Calculated properties

formula, space group, system, method, remark, result, expt.
CuGaSn2O6, #146, -, SevenNet-0 (machine-learned potential), -, modulus of rigidity (Hill average) 48.85 GPa; Hill-averaged Young's modulus 131.6 GPa; elastic modulus C11 262.5 GPa; elastic modulus C12 141.2 GPa; elastic modulus C13 89.31 GPa; elastic modulus C33 173.3 GPa, -
Pb5CdTe6, #12, -, GFN1-xTB (tight binding), -, modulus of rigidity (Hill average) 31.81 GPa; Hill-averaged Young's modulus 83.38 GPa, -
GaSb, -, -, MS2, -, modulus of rigidity (Hill average) 33.03 GPa; Hill-averaged Young's modulus 82.51 GPa; elastic modulus C11 85.83 GPa; elastic modulus C12 39.29 GPa; elastic modulus C44 41.77 GPa, "shear modulus 34.2 GPa (isotropic average of measured elastic constants), Young's modulus 85 GPa (polycrystal, 298 K), C11 88.4 GPa (at 298 K, from ultrasonic wave velocities), C12 40.33 GPa (298 K, ultrasonic wave velocities), C44 43.3 GPa (cubic, 298 K)"
Si, #206, -, DFT-PBE, -, modulus of rigidity (Hill average) 62.97 GPa; Hill-averaged Young's modulus 151.2 GPa; energy per atom referenced to the Cmcm structure 66.86 meV/atom; polycrystalline Poisson's ratio ν (Hill average) 0.201; estimated Vickers hardness (empirical correlation) 9.509 GPa; polycrystalline longitudinal sound velocity 8.173 km/s, "Si (Fd-3m): shear modulus 63.7 GPa (300 K), longitudinal speed of sound 9 km/s (293 K); Si (cubic, Fd-3m): Poisson's ratio 0.28; Si (diamond, Fd-3m): Knoop hardness 1150 kgf/mm² (300 K); Si (phase not stated): Young's modulus 160 GPa (membrane material)"
AuBr, #138, -, r²SCAN+D3(BJ), -, modulus of rigidity (Hill average) 7.65 GPa; Hill-averaged Young's modulus 20.21 GPa; elastic modulus C11 28.23 GPa; elastic modulus C12 18.88 GPa; elastic modulus C13 14.13 GPa, -
AgNiAl2, #160, -, EAM (force field), doubtful: it relaxed to a cell whose proportions differ from the given one's by over 8%, modulus of rigidity (Hill average) 36.17 GPa; Hill-averaged Young's modulus 97.51 GPa; elastic modulus C11 168.1 GPa; elastic modulus C12 86.85 GPa; elastic modulus C13 74.74 GPa; elastic modulus C33 155.8 GPa, -
1T-HfS2, P-3m1, -, rev-vdW-DF2, -, modulus of rigidity (Hill average) 29.50 GPa; Hill-averaged Young's modulus 72.11 GPa; elastic modulus C11 151.3 GPa; elastic modulus C12 28.87 GPa; elastic modulus C13 11.88 GPa, -
NiCuAl2, #123, -, PET-OMat-S (machine-learned potential), -, modulus of rigidity (Hill average) 55.60 GPa; Hill-averaged Young's modulus 146.9 GPa; elastic modulus C11 169.9 GPa; elastic modulus C12 122.9 GPa; elastic modulus C13 121.3 GPa; elastic modulus C33 162.9 GPa, -
Nb4FeS8, #216, -, PET-OMat-S (machine-learned potential), -, modulus of rigidity (Hill average) 15.51 GPa; Hill-averaged Young's modulus 43.70 GPa; elastic modulus C11 89.06 GPa; elastic modulus C12 74.78 GPa; elastic modulus C44 25.91 GPa; polycrystalline Poisson's ratio ν (Hill average) 0.408, -
Li3Cd, #225, in the Li3Au lattice, PET-OMAD-S (machine-learned potential), -, modulus of rigidity (Hill average) 11.64 GPa; Hill-averaged Young's modulus 32.07 GPa; elastic modulus C11 48.95 GPa; elastic modulus C12 41.43 GPa; elastic modulus C44 23.63 GPa; polycrystalline Poisson's ratio ν (Hill average) 0.378, -
spinel MgTi2O4, -, -, DFT-r2SCAN, doubtful, modulus of rigidity (Hill average) 56.82 GPa; Hill-averaged Young's modulus 154.1 GPa; elastic modulus C11 244.9 GPa; elastic modulus C12 145.3 GPa; elastic modulus C44 62.04 GPa; polycrystalline Poisson's ratio ν (Hill average) 0.356, -
ZnO, #225, in the NiO lattice, DFT (LDA), -, modulus of rigidity (Hill average) 106.2 GPa; Hill-averaged Young's modulus 290.0 GPa; elastic modulus C11 558.9 GPa; elastic modulus C12 259.1 GPa; elastic modulus C44 84.06 GPa, "unstrained ZnO (P63mc): Young's modulus 124 GPa (298 K); unstrained ZnO (wurtzite, P63mc): shear modulus 43 GPa (Voigt average from measured single-crystal stiffnesses)"
Ba3Ti2SnO9, #35, -, SevenNet-l3i5 (machine-learned potential), -, modulus of rigidity (Hill average) 81.01 GPa; Hill-averaged Young's modulus 200.2 GPa; polycrystalline Poisson's ratio ν (Hill average) 0.236; polycrystalline longitudinal sound velocity 6.168 km/s; polycrystalline transverse sound velocity 3.626 km/s; elastic-constant Debye temperature TD 498.4 K, -
CuCo2InO4, #12, -, PET-OMat-S (machine-learned potential), -, modulus of rigidity (Hill average) 65.01 GPa; Hill-averaged Young's modulus 170.1 GPa; polycrystalline Poisson's ratio ν (Hill average) 0.308; polycrystalline longitudinal sound velocity 5.874 km/s; polycrystalline transverse sound velocity 3.095 km/s; elastic-constant Debye temperature TD 463.0 K, -
vacancy-ordered double perovskite Cs2SnCl6, #225, -, DFT-PBE, -, modulus of rigidity (Hill average) 5.95 GPa; Hill-averaged Young's modulus 15.20 GPa; elastic modulus C11 17.63 GPa; elastic modulus C12 8.31 GPa; elastic modulus C44 7.00 GPa, -
Ir, -, -, SevenNet-0 (machine-learned potential), -, modulus of rigidity (Hill average) 64.70 GPa; Hill-averaged Young's modulus 181.7 GPa; elastic modulus C11 372.4 GPa; elastic modulus C12 289.0 GPa; elastic modulus C44 86.84 GPa; polycrystalline Poisson's ratio ν (Hill average) 0.404, "shear modulus 209 GPa (fcc), Young's modulus 528 GPa (fcc), C11 580 GPa (single crystal, 300 K), C12 242 GPa (single crystal, 300 K), C44 256 GPa (single crystal, 300 K), Poisson's ratio 0.26"
Tl3BrI2, #123, -, PET-OMAD-S (machine-learned potential), -, modulus of rigidity (Hill average) 8.85 GPa; Hill-averaged Young's modulus 23.43 GPa; elastic modulus C11 38.30 GPa; elastic modulus C12 14.43 GPa; elastic modulus C13 14.28 GPa; elastic modulus C33 37.29 GPa, -
Ag3AuI4, #156, -, PET-OMAD-S+D3(BJ) (machine-learned potential), -, modulus of rigidity (Hill average) 8.39 GPa; Hill-averaged Young's modulus 23.05 GPa; elastic modulus C11 42.21 GPa; elastic modulus C12 33.89 GPa; elastic modulus C13 18.19 GPa; elastic modulus C33 49.63 GPa, -
ordered ZnS0.75Se0.25, #156, -, DFT-PBEsol, -, modulus of rigidity (Hill average) 32.71 GPa; Hill-averaged Young's modulus 85.86 GPa; elastic modulus C11 123.7 GPa; elastic modulus C12 58.82 GPa; elastic modulus C13 45.49 GPa, -
LiCuHBr, #160, -, PET-MAD-S 1.6 (machine-learned potential), -, modulus of rigidity (Hill average) 12.03 GPa; Hill-averaged Young's modulus 32.00 GPa; elastic modulus C11 52.04 GPa; elastic modulus C12 21.74 GPa; elastic modulus C13 18.22 GPa; elastic modulus C33 62.53 GPa, -
In2Al5PAs6, #8, -, PET-OMAD-S+D3(BJ) (machine-learned potential), -, modulus of rigidity (Hill average) 32.71 GPa; Hill-averaged Young's modulus 84.93 GPa; polycrystalline Poisson's ratio ν (Hill average) 0.298; estimated Vickers hardness (empirical correlation) 4.938 GPa; polycrystalline longitudinal sound velocity 5.132 km/s; polycrystalline transverse sound velocity 2.751 km/s, -
MnMoGa2, #11, -, MACE-MPA-0 (machine-learned potential), -, modulus of rigidity (Hill average) 45.57 GPa; Hill-averaged Young's modulus 120.7 GPa, -
Nb5MoC3N3, #156, -, SevenNet-l3i5 (machine-learned potential), -, modulus of rigidity (Hill average) 106.9 GPa; Hill-averaged Young's modulus 284.2 GPa; elastic modulus C11 431.7 GPa; elastic modulus C12 204.8 GPa; elastic modulus C13 204.6 GPa; elastic modulus C33 403.5 GPa, -
TiSiO4, #216, -, MACE-MPA-0+D3(BJ) (machine-learned potential), -, modulus of rigidity (Hill average) 25.99 GPa; Hill-averaged Young's modulus 72.10 GPa; elastic modulus C11 127.8 GPa; elastic modulus C12 95.69 GPa; elastic modulus C44 35.91 GPa; polycrystalline Poisson's ratio ν (Hill average) 0.387, -